Computed values

Formula  Space group  Case  Method  Remark  Result  measured
CrNbMo2O10  Pmc21  -  r²SCAN+U  -  largest atomic moment 2.30 μB; magnetisation 0.00 T; lead of parallel spins over the best other order -7 meV per magnetic atom  -
CaHfTeO6  P312  -  r²SCAN+rVV10  -  formation energy -2.6 eV per atom  -
In7 P8 Tl1  F4̄3m  -  r²SCAN+rVV10  -  formation energy -0.3 eV per atom  -
Li2TiGeO5  P4/nmm  -  DD-RSH-CAM with spin-orbit coupling  -  calculated excess of the least direct gap over the band gap by DD-RSH-CAM 0.35 eV  -
ThPd3  Pm-3m  (111) surface, sites: 2  RPA, on RPBE's structures  -  adsorption energy of H in the RPA -0.51 eV; adsorption energy of CO in the RPA -0.51 eV; adsorption energy of H less that of CO in the RPA 0.01 eV  -
Tl4TiS4  P-1  -  r²SCAN+rVV10  -  density 6.55 g/cm³; cohesive energy 3.78 eV/atom  -
Ce7 O24 Pa2 Pt2 Y2  Immm  (123) surface plane, on: cation  r²SCAN+U  -  adsorption energy of NH3 on a metal or metalloid ion -2.37 eV  -
B1 Nb1 O4  I4₁/amd  (112) surface plane  r2SCAN meta-GGA  -  surface energy 1.0 J/m²  -
As2 Mg2 Rb3  R3̄m  -  a learned potential, on a structure that the potential relaxed and DFT didn't  -  volume by a learned potential, on a structure that it relaxed and DFT didn't 37.79 Å³ per atom; formation energy by a learned potential, on a structure that it relaxed and DFT didn't -0.541 eV per atom; energy above rivals by a learned potential, on a structure that it relaxed and DFT didn't 148 meV per atom  -
C8 Ho1 Mo15  P1  holmium dissolved at low concentration  r2SCAN meta-GGA  -  heat of solution of the dopant 0.14 eV; heat of solution of the dopant at saturation 1.32 eV; change of volume by one atom of the dopant 8.0 Å³  -
Cl36 Cu1 Pu6 Rb5  R3  -  r²SCAN+U  -  formation energy -1.7 eV per atom  -
Pd2Cu  I4/mmm  -  r2SCAN meta-GGA  -  formation energy -0.1 eV per atom  -
Ag15 N32 P15 Sn2  I4̄  (101) surface plane  r2SCAN meta-GGA  may be polar  surface energy 1.2 J/m²  -
CaO  P63/mmc  (21-30) surface  r2SCAN meta-GGA  -  surface energy 1.3 J/m²  CaO (Fm-3m): mean surface energy = 1.31 J/m² (298 K, surface enthalpy)
Ga2 Ni2 Sb1  P3m1  -  r2SCAN meta-GGA  -  formation energy -0.2 eV per atom  -
Bi2 Co3 Mn3  P6̄m2  -  r2SCAN meta-GGA  -  volume 17 Å³ per atom  -
Ca12Fe14O33  I-4  -  a learned potential, on a structure that the potential relaxed and DFT didn't  -  volume by a learned potential, on a structure that it relaxed and DFT didn't 15.88 Å³ per atom; formation energy by a learned potential, on a structure that it relaxed and DFT didn't -2.322 eV per atom; energy above rivals by a learned potential, on a structure that it relaxed and DFT didn't 101 meV per atom  -
As1 Mg12 N4 Sb3  P4/mmm  face: (1 1 0), atoms: as cut  a search for surface states (r²SCAN+rVV10)  -  calculated part of the gap that surface states fill 1.38 eV  -
Bi4 Nb10 O36 Tc1 Te1  P1  -  r2SCAN meta-GGA  -  bulk modulus 82 GPa  -
Na1 Te4 Y2  R3̄m  -  r²SCAN+rVV10  -  formation energy -1.4 eV per atom  -
Nb3 O4 Ti1  I4/mmm  -  r2SCAN meta-GGA  -  volume 12 Å³ per atom  -
Mg4 Na1 Ru2 Ta4 W1  P4/mmm  -  r2SCAN meta-GGA  -  density 8.90 g/cm³; energy above competing phases 50 meV/atom; cohesive energy 5.19 eV/atom; states at Fermi level 0.58 per eV per atom  -
K2Zn3Se4  P-4m2  -  r²SCAN+rVV10  -  formation energy -1.0 eV per atom  -
CaMgBiI  P-3m1  -  HSE06 hybrid DFT  -  calculated band gap 1.9 eV  -
Au1 Rh2 Te4  P1̄  -  a learned potential, on slabs that it relaxed and DFT didn't  -  mean surface energy of the equilibrium shape, from slabs that a learned potential relaxed and DFT didn't 0.83 J/m²; share of the equilibrium shape on its main form of face, from slabs that a learned potential relaxed and DFT didn't 21 %; flatness of the equilibrium shape, from slabs that a learned potential relaxed and DFT didn't 1.11; elongation of the equilibrium shape, from slabs that a learned potential relaxed and DFT didn't 1.05; sphericity of the equilibrium shape, from slabs that a learned potential relaxed and DFT didn't 0.94  -
Li2 P1 Pt3  P4₃32  (111) surface plane  r2SCAN meta-GGA  on the Li2Pt3P side of (111), O next to Li and Pt, H to Pt  energy of H2O's fragments side by side in r2SCAN -1.87 eV  -
InGa2AlO6  Pna21  -  r²SCAN+rVV10  -  volume 11 Å³ per atom  -
Bi1 Li1 Se1 Sr2  P4/nmm  -  r2SCAN meta-GGA  -  bulk modulus 36 GPa  -
Ge8 Ni8 Y3  I4/mmm  (001) surface plane, spin-unpolarized  r2SCAN meta-GGA  -  surface energy 1.5 J/m²  -
ordered Sn₀.₁Ge₀.₉  I4̄  -  HSE06 hybrid DFT  -  calculated least direct gap 0.50 eV; calculated band gap with spin-orbit coupling 0.39 eV  Sn0.1Ge0.9 (alloy, Fd-3m): smallest direct gap = 0.53 eV (film, 59 nm, 82 K, photovoltage spectroscopy)
Hf1 N2 V1  I4₁/amd  -  r2SCAN meta-GGA  -  net magnetic moment 0.0 μB per atom  -
Al2 N4 Sb1 Ti8  Pmm2  -  r2SCAN meta-GGA  -  formation energy -1.2 eV per atom  -